| Crystal | Space group | System | Method | Remark | Result | experimental value |
|---|---|---|---|---|---|---|
| (10-10) nickel germanide surface | No. 191 | 5.7 Å thick layer | WC | doubtful: it includes the strain energy of another functional's geometry | E_surf 1.70 J/m^2 | - |
| CdSiP2 | I-42d | Te substituting for Si, 1 in 10 | BLYP | doubtful | calculated widest gap in the density of states around E_F 0.660 eV | undoped CdSiP2 (I-42d): band gap 2.2 eV |